* BaAgBi [P63/mmc], at 1 GPa: r2SCAN a-axis length 4.954 angstrom, c-axis length 9.199 angstrom, crystal density 7.715 g/cm³, ⟨dNN⟩ 3.130 angstrom [experiment: BaAgBi (P63/mmc) at ambient pressure: a = 4.953, c = 9.146 Å]
* rhombohedral W-Mo compound W3Mo4 [#160]: PBEsol formation energy from the elements 0.4 eV per atom
* tetragonal Sr2HfSnO6 (strontium hafnium tin oxide) [#87]: PBE calculated Eg (direct) 3.915 eV
* CuBr-IV, biaxially strained by +2.25% in the (001) plane: PBE+D3(BJ) (remark: doubtful: the cell may not be fully relaxed) cell volume per atom 21 Å3/atom [experiment: unstrained CuBr (F-43m): volume = 23.09 Å³/atom (diffraction)]
* orthorhombic Ag-Cu-Al compound Ag3Cu3Al2 [#25]: PET-OMat-S (machine-learned potential) cell volume per atom 15 Å3/atom
* rhombohedral ZnSnN2 (zinc tin nitride) [#160]: MACE-MPA-0 (machine-learned potential) cell volume per atom 14 Å3/atom
* rhombohedral HfTiCSi [#160], biaxially strained by +4.5% in the (0001) plane: r2SCAN (remark: doubtful) E_strained − E_unstrained 41.31 meV atom⁻¹
* cubic Li-Ca-In compound LiCa2In [#225]: MACE-MPA-0 (machine-learned potential) K0 25 GPa